DFT results

* tetragonal ZnGeN$_{2}$ (No. 122): DFT-PBEsol theoretical energy band gap 1.60 eV; vs measured: ZnGeN2 (Pna21): band gap = 3.4 eV (photoluminescence)
* monoclinic Zr$_{2}$IrZn (No. 11), (010) surface plane, film 6.5 angstroms in thickness: DFT-r2SCAN near-Fermi-level density of states (DOS, window half-width ≈ 0.2 eV) 0.702 states/eV per atom
* orthorhombic ZnGa$_{2}$O$_{4}$ (No. 74): DD-RSH-CAM theoretical maximum gap around the Fermi energy 5.077 eV, theoretical occupied-unoccupied gap 5.077 eV
* Sc5Fe2Cu (Fmmm): DFT-r2SCAN cell length a 9.494 Å, cell parameter along the b axis 9.494 Å, unit-cell parameter c 13.25 Å
* tetragonal Ba$_{2}$Ag$_{2}$SeTeF$_{2}$ (No. 99), Ag$_\text{Se}^{×}$, periodic cell with 32 atoms: DFT-HSE06 theoretical occupied-unoccupied gap 0.000 eV, maximum spin magnetic moment on a single atom 0.061 Bohr magnetons
* monoclinic Bi$_{3}$SbV$_{4}$O$_{16}$ (No. 3): DFT-HSE06 E$_{f}$ -1.98 eV per atom
* orthorhombic MgSbAs (No. 36): DFT-r2SCAN theoretical density 4.857 g/cm³, avg. NN distance r$_{NN}$ 2.697 Å, cell length a 8.380 Å, cell parameter along the b axis 8.935 Å, unit-cell parameter c 12.11 Å, average distance from Sb to its 7 nearest neighbors 3.051 Å
* CoPt5 (P-62m), (10-10) surface, 8.2 Å film: DFT-PBEsol magnetization M 0.69 Bohr magnetons per atom
* FeNi5 (P4/mmm), (101) surface, 11.9 Å film: HSEsol (remark: doubtful: the cells may be in different spin or electronic states, so their differences needn't come from the stated change) magnetization M 1.21 Bohr magnetons per atom
* Mo2Zn9Al3 (P-3m1): r2SCAN+rVV10 near-Fermi-level density of states (DOS, window half-width ≈ 0.4 eV) 0.258 states/eV per atom
* hexagonal TiRhGe (No. 194): DFT-HSE06 (remark: doubtful: it includes the strain energy of another functional's geometry) E$_{f}$ -0.90 eV per atom
* Ti5Se4 (I4/m), Bi substituting for Ti (7-fold site), 10% Bi: DFT-HSE06 near-Fermi-level density of states (DOS, window half-width ≈ 0.4 eV) 0.446 states/eV per atom
* orthorhombic NbW$_{2}$Mo$_{3}$ (No. 65), (010) surface plane, film 4.7 angstroms in thickness: r2SCAN+D3(BJ)-ATM near-Fermi-level density of states (DOS, window half-width ≈ 0.2 eV) 1.950 states/eV per atom
* ordered Cd$_{0.6}$Zn$_{0.4}$S, (100) film, ~8 Å thick ({110} of the parent cubic lattice): DFT (LDA) EA 4.39 eV
* tetragonal Nb$_{4}$Mn$_{5}$Al (No. 123), (110) surface plane, film 4.3 angstroms in thickness: DFT-r2SCAN theoretical energy band gap 0.00 eV
* cubic YIrZn$_{4}$ (No. 216), Ir$_\text{Zn}^{×}$, periodic cell with 24 atoms: DFT-PBEsol theoretical maximum gap around the Fermi energy 0.637 eV, theoretical occupied-unoccupied gap 0.000 eV
* TaNi2P2, (11-20) film, about 15 Å thick (on the ordered crystal's own axes), with Pt for the outermost Ni: vdW-DF-C09 near-Fermi-level density of states (DOS, window half-width ≈ 0.2 eV) 0.559 states/eV per atom
* RhHg2 (P4/mmm), Mg substituting for Hg, 1 in 16: WC (remark: doubtful: it includes the strain energy of another functional's geometry) substitution energy E$_{sub}$ -0.95 eV
* cubic Ra$_{2}$LaOsO$_{6}$ (No. 225), (110) surface plane, film 6.1 angstroms in thickness: DFT-PBEsol (remark: not the ground state) valence band maximum below the vacuum level 2.68 eV
* tetragonal Nb$_{5}$In (No. 123), V$_\text{In}^{×}$, 24-site supercell, μ_In at the In-rich limit: DFT-HSE06 (remark: doubtful: it includes the strain energy of another functional's geometry) defect formation energy 2.97 eV
* Pd8Zn2Sb (C2/m), (110) surface, 7.7 Å film: optPBE-vdW (remark: doubtful: it includes the strain energy of another functional's geometry) specific surface energy 1.47 J/m^2
* Rh2Ni (P-3m1): DFT-PBEsol theoretical energy band gap 0.00 eV
* trigonal Ca$_{3}$PtGa$_{3}$Sn$_{2}$ (No. 157), In$_\text{Sn}$, 1 in every 6 substituted: DFT-HSE06 near-Fermi-level density of states (DOS, window half-width ≈ 0.4 eV) 0.328 states/eV per atom
* La5AgSn2 (I4/mmm): DFT-r2SCAN near-Fermi-level density of states (DOS, window half-width ≈ 0.4 eV) 1.023 states/eV per atom
* Ca3Pd2Ga3Ge (P-62m), (10-10) surface, 6.3 Å film: DFT (LDA) near-Fermi-level density of states (DOS, window half-width ≈ 0.2 eV) 0.327 states/eV per atom
* tetragonal Hf$_{2}$Pt$_{9}$Pd (No. 123): DFT-PBEsol (remark: doubtful) near-Fermi-level density of states (DOS, window half-width ≈ 0.4 eV) 0.823 states/eV per atom
* monoclinic ZrTe$_{2}$ (No. 12), (010) surface plane, film 7.7 angstroms in thickness: DFT-HSE06 (remark: doubtful: this k-mesh is coarse for a metal) work function 5.08 eV
* TlFeBr4 (Pnna): DFT-HSE06 (remark: not the ground state) cell length a 7.811 Å, cell parameter along the b axis 10.77 Å, unit-cell parameter c 10.63 Å, theoretical density 4.306 g/cm³, avg. NN distance r$_{NN}$ 2.528 Å, shortest nearest-neighbor distance 2.349 Å; vs measured: a = 7.773, b = 10.275, c = 10.191 Å (diffraction, on the paper's own axes)
* tetragonal Mn$_{8}$Co (No. 139), (101) surface plane, film 6.2 angstroms in thickness: DFT-PBEsol (remark: doubtful) magnetization M 0.34 Bohr magnetons per atom
* MgHfRh4Zn2 (P4/mmm), neutral Hf vacancy, 32-atom cell: DFT-PBEsol near-Fermi-level density of states (DOS, window half-width ≈ 0.4 eV) 0.595 states/eV per atom
* tetradymite (Bi2Te2S) (R-3m), Er substituting for Bi, 1 in 14: HISS theoretical occupied-unoccupied gap 0.979 eV, total spin magnetic moment of the cell 3 Bohr magnetons, maximum spin magnetic moment on a single atom 2.997 Bohr magnetons
* tetragonal ZrTiSi (No. 139), (001) surface plane, film 7.3 angstroms in thickness: r2SCAN+SOC work function 3.19 eV